First-principles data

Ag3Co3SeS5 in Cm was studied in PBEsol, where its volume equals 17.0 Å³/atom.

BaPdLi2 in R-3m was studied in PET-MAD-S 1.6 (machine-learned potential), where its volume equals 24.4 Å³/atom.

manganese(II) oxide in Cmc21 was studied in HSE12s (remark: doubtful: it relaxed to a cell whose proportions differ from the given one's by over 8%), where its volume equals 13.3 Å³/atom. As measured, MnO (Fm-3m) has a volume of 10.99 Å³/atom (diffraction).

Within r2SCAN, Nb3V2Cr in Cmmm (+3.6% biaxial strain in the (001) plane) is found to have a volume of 15.9 Å³/atom.

Within PET-OMAD-S (machine-learned potential), ordered In0.625Ga0.375As in R3m is found to have a volume of 26.2 Å³/atom.

MgIn2Se4 in Fd-3m was studied in MACE-MPA-0 (machine-learned potential), where its volume equals 26.6 Å³/atom.

Within PET-OMat-S+D3(BJ) (machine-learned potential), antimony trioxide in P21/c is found to have a volume of 16.0 Å³/atom. In experiments on Sb2O3 (Fd-3m), the volume is 17.34 Å³/atom (diffraction).

Au4InSn3 in Pmm2 was studied in optPBE-vdW, where its volume equals 24.1 Å³/atom.

ordered TaIn0.5Al0.5 in I-4m2 was studied in r2SCAN, where its volume equals 18.1 Å³/atom.

Within PBEsol, Sr2RbO6At in R-3 is found to have a volume of 17.5 Å³/atom.

Within LDA, Co6AlP4 in P-6m2 is found to have a volume of 10.7 Å³/atom.

Cu2AgTi in Fm-3m was studied in PET-OMAD-S (machine-learned potential), where its volume equals 13.7 Å³/atom.

Within HSE06, Ga5In2P4As3 in Cm is found to have a volume of 22.9 Å³/atom.

Within vdW-DF3-opt1, titanium orthosilicate in Cmmm (pressurized to 20 GPa) is found to have a volume of 8.6 Å³/atom.

ordered Mg0.5Zn0.5S in R3m (ε_biax = -1.5% in the (0001) plane) was studied in AM05, where its volume equals 20.6 Å³/atom.

Bi3Mn6SeS2 in C2/m was studied in HSE06, where its volume equals 22.0 Å³/atom.

Within HSE06, CuAl2 in P21/m is found to have a volume of 14.6 Å³/atom. In experiments on CuAl2 (I4/mcm), the volume is 14.96 Å³/atom (diffraction).

Within PET-OMat-S (machine-learned potential), LaRhAs in I41md (-1.5% biaxial strain in the (001) plane) is found to have a volume of 22.1 Å³/atom. Experimentally, unstrained LaRhAs (I41md) has a volume of 21.84 Å³/atom (diffraction).

InBa2PO6 in Fm-3m was studied in OFR2, where its volume equals 12.3 Å³/atom.

ZnCuY in Cmcm was studied in r²SCAN+SOC, where its volume equals 18.4 Å³/atom.

Within PBEsol, Pb2Sn2CGe3 in Pmm2 is found to have a volume of 26.4 Å³/atom.

ordered TiS0.5Se1.5 in P-3m1 was studied in vdW-DF-cx, where its volume equals 20.6 Å³/atom.

AlW2Ta2 in I4/mmm was studied in r²SCAN+rVV10, where its volume equals 16.5 Å³/atom.

Within rVV10, RuSe2 in C2/m is found to have a volume of 21.0 Å³/atom. Experiment gives RuSe2 (Pa-3) a volume of 17.42 Å³/atom (diffraction).

Within GFN1-xTB (tight binding), Al5GaAs6 in C222 is found to have a volume of 22.1 Å³/atom.

Within PBEsol, calcium tungstate in I41/a is found to have a volume of 12.8 Å³/atom. When CaWO4 (I41/a) is measured, the volume is 13.03 Å³/atom (diffraction).

Within HSE06, InTlS in Cmcm (ε_biax = -2.4% in the (001) plane) is found to have a volume of 27.8 Å³/atom.

Ca4Bi6O13 in Amm2 (at 20 GPa) was studied in MACE-MPA-0+D3(BJ) (machine-learned potential), where its volume equals 13.5 Å³/atom.

AuNb2B2 in Cmmm was studied in PBEsol, where its volume equals 12.5 Å³/atom.

Within PET-OMAD-S (machine-learned potential), Al7NP6 in I-4m2 is found to have a volume of 18.6 Å³/atom.

Within PBEsol, MnIr2 in Cmmm (+3.6% uniaxial strain along [010]) is found to have a volume of 13.5 Å³/atom.

Zr4N2AsSb in P-6m2 was studied in SevenNet-l3i5 (machine-learned potential) (remark: doubtful: it relaxed to a cell whose proportions differ from the given one's by over 8%), where its volume equals 16.7 Å³/atom.